Calculated properties

| compound | space group | theory | result | experimental value |
|---|---|---|---|---|
| orthorhombic Sn2O | C222 | r²SCAN+rVV10 | volume per atom 24.5 Å³/atom | - |
| orthorhombic Mn2SnSb | Pnma | r²SCAN with spin-orbit coupling in second variation | orbital moment m_L of the most magnetic atom calculated with r²SCAN 0.016 μB | - |
| NaTlRhMo2O3(PO4)3 | P-1 | r²SCAN+U | shear modulus 61 GPa; Young's modulus E 158 GPa | - |
| monoclinic Hf2Ni5N | Pm | the learned potential PET-OMATPES, at its own relaxed structure and not DFT's | mean atomic volume of the MLFF-optimized structure 11.96 Å³/atom; E_f (MLIP energies, MLIP-relaxed geometries) -0.680 eV/atom; ML-potential decomposition energy (negative if stable, all structures relaxed with the same potential) 74 meV/atom | - |
| tetragonal V3O4 | I41md | r²SCAN+U | volume per atom 10.8 Å³/atom | - |
| monoclinic In2Si | C2/m | r2SCAN | net magnetic moment μ 0.00 μ_B/atom | - |
| triclinic ZrMoO5 | P-1 | r²SCAN+rVV10 | D_calc 5.22 g/cm3; decomposition energy ΔE_d (compound minus competing phases) 33 meV/atom; cohesive energy 6.54 eV/atom | - |
| MnAlO3(OH) | Pm | r²SCAN+rVV10 | E_form -2.31 eV/atom | - |
| rhombohedral IrMoO6 | R-3 | r²SCAN+U | net magnetic moment μ 0.00 μ_B/atom | - |
| monoclinic SnV3O9 | Cc | r²SCAN+U | E_form -2.22 eV/atom | - |
| CuFeSc2O5 | R3m | r²SCAN+U | net magnetic moment μ 0.00 μ_B/atom | - |
| BiFeO3 | Cc | r²SCAN+rVV10 | volume per atom 13.8 Å³/atom | BiFeO3 (R3c): volume 12.47 Å³/atom (295 K, diffraction) |